DFT results

DFT-PBEsol run on skutterudite LaRu4P12 finished: cell parameter a = 8.029 angstrom [lab value: a = 8.06 Å (filled skutterudite, high-pressure synthesis)]
DFT-r2SCAN run on orthorhombic ZnSiN2 (Pna21) finished: formation energy per atom = -0.97 eV per atom
SCAN run on half-Heusler HfPdSn (#216) finished: formation energy per atom = -0.87 eV per atom
r²SCAN with its own U and V run on hexagonal YMnO3 (#185), DFT+U geometry obtained with the r2SCAN functional finished: computed band gap = 2.07 eV [lab value: optical gap = 1.28 eV (hexagonal, single crystal, 298 K, absorption edge)]
vdW-DF3-opt2 run on α-As2Te3 (C2/m) finished: second-order elastic constant C33 = 49.3 GPa, second-order elastic constant C44 = 44.0 GPa, second-order elastic constant C66 = 16.6 GPa
DFT-HSE06 run on D03 Fe3Si finished: shear modulus of a randomly oriented polycrystal = 78.5 GPa, orientation-averaged Young's modulus = 195 GPa, ν_iso = 0.244 [lab value: shear modulus = 88 GPa (experimental value quoted from Rausch and Kayser), Young's modulus = 200 GPa (polycrystal, 293 K, flexural resonance)]
vdW-DF-cx run on hexagonal Ti3GeC2 (#194) finished: bulk elastic modulus = 189 GPa [lab value: bulk modulus = 197 GPa (powder, diamond-anvil X-ray diffraction)]
r²SCAN+rVV10 run on thortveitite-type Mn2P2O7 (#12) finished: cell parameter a = 6.617 angstrom, cell length b = 8.533 angstrom, lattice constant c = 4.527 angstrom, β = 102.62 deg [lab value: a = 6.62, b = 8.578, c = 4.538 Å (powder, 296 K, X-ray diffraction, on the paper's own axes)]